crystal, space group, method, result, experiment
TaScN2, "P63/mmc, #194", HSE, theoretical lowest direct bandgap 0.34 eV; theoretical band gap including spin-orbit coupling 0.17 eV, -
UO10Cl2, "P-1, #2", HSE, theoretical lowest direct bandgap 4.40 eV; theoretical band gap including spin-orbit coupling 4.07 eV, -
double perovskite tricalcium tungstate, -, r2SCANh, theoretical lowest direct bandgap 4.73 eV; mass density 5.20 g cm⁻³; decomposition energy ΔE_d (compound minus competing phases) 8 meV atom⁻¹, -
thoreaulite (Ta2SnO6), -, r2SCANh, theoretical lowest direct bandgap 3.12 eV; mass density 8.14 g cm⁻³; decomposition energy ΔE_d (compound minus competing phases) 11 meV atom⁻¹, -
Hf2GeSeS4, "P3m1, #156", HSE, theoretical lowest direct bandgap 1.80 eV; theoretical band gap including spin-orbit coupling 1.21 eV; mass density 4.92 g cm⁻³; decomposition energy ΔE_d (compound minus competing phases) 20 meV atom⁻¹, -
BeZn3S4, "I-42m, #121", HSEsol, theoretical lowest direct bandgap 3.95 eV; mass density 3.88 g cm⁻³; decomposition energy ΔE_d (compound minus competing phases) 13 meV atom⁻¹, -
GeSi2Te4S2, "I-42d, #122", r²SCAN, theoretical lowest direct bandgap 1.46 eV; theoretical band gap including spin-orbit coupling 1.39 eV, -
Bi2Sr2O5, "Pnma, #62", HSE, theoretical lowest direct bandgap 3.33 eV; theoretical band gap including spin-orbit coupling 3.22 eV; mass density 6.48 g cm⁻³, Bi2Sr2O5 (phase not stated): density 6.628 g/cm³ (from XRD lattice parameters)
Rh2O3, Pbcn, HSE, theoretical lowest direct bandgap 2.54 eV, "Rh2O3 (III, Pbca): band gap 1.2 eV"
Sr2NiWO6, I4/m, HSE, theoretical lowest direct bandgap 4.33 eV, "band gap 3.17 eV (powder, diffuse reflectance)"
MgS2, "Pa-3, #205", HSE, theoretical lowest direct bandgap 3.82 eV; mass density 2.59 g cm⁻³; decomposition energy ΔE_d (compound minus competing phases) 8 meV atom⁻¹, -
Al2Sr3Li2ON4, "P21/c, #14", HSE, theoretical lowest direct bandgap 3.46 eV, -
Bi2Mo3O12 (dibismuth trimolybdenum dodecaoxide), "P21/c, #14", HSE, theoretical lowest direct bandgap 3.72 eV, band gap 2.88 eV
InHf9TaO21, P-1, HSE, theoretical lowest direct bandgap 2.10 eV, -
Zn2Al2Se5, P21, HSEsol, theoretical lowest direct bandgap 3.04 eV; mass density 4.57 g cm⁻³; decomposition energy ΔE_d (compound minus competing phases) 29 meV atom⁻¹, -
Sr4NaSiS4, "C2, #5", HSE, theoretical lowest direct bandgap 1.77 eV; theoretical band gap including spin-orbit coupling 1.41 eV, -
HfAl2O5, "Cmcm, #63", HSE, theoretical lowest direct bandgap 6.84 eV; theoretical band gap including spin-orbit coupling 6.84 eV; mass density 5.87 g cm⁻³; decomposition energy ΔE_d (compound minus competing phases) 85 meV atom⁻¹, -
Al2MgSiO6, "R3, #146", HSE, theoretical lowest direct bandgap 7.96 eV, -
Cu2SrSiS4, "I-42m, #121", HSE06+D3, theoretical lowest direct bandgap 2.30 eV; theoretical band gap including spin-orbit coupling 2.29 eV; mass density 4.08 g cm⁻³; decomposition energy ΔE_d (compound minus competing phases) -10 meV atom⁻¹, "Cu2SrSiS4 (P31): smallest direct gap 3.4 eV (powder, diffuse reflectance); Cu2SrSiS4 (phase not stated): density 3.825 g/cm³ (X-ray density, trigonal); Cu2SrSiS4 (trigonal): band gap 3.4 eV"
B8 magnesium telluride, -, HSE, theoretical lowest direct bandgap 2.72 eV, MgTe (F-43m): band gap 3.5 eV (quoted in the Experimental column of Table 1)
Cu2GaAlSe4, I-4, r²SCAN, theoretical lowest direct bandgap 0.98 eV, -
YRhWO6, Pna21, HSE, theoretical lowest direct bandgap 2.49 eV, -
InCuSi2P4, "I-42m, #121", HSE06+D3, theoretical lowest direct bandgap 1.17 eV; theoretical band gap including spin-orbit coupling 0.99 eV; mass density 3.94 g cm⁻³; decomposition energy ΔE_d (compound minus competing phases) 53 meV atom⁻¹, -
Cd2PCl, "I-42d, #122", HSE06+D3, theoretical lowest direct bandgap 2.06 eV; theoretical band gap including spin-orbit coupling 1.98 eV; mass density 4.50 g cm⁻³; decomposition energy ΔE_d (compound minus competing phases) 78 meV atom⁻¹, -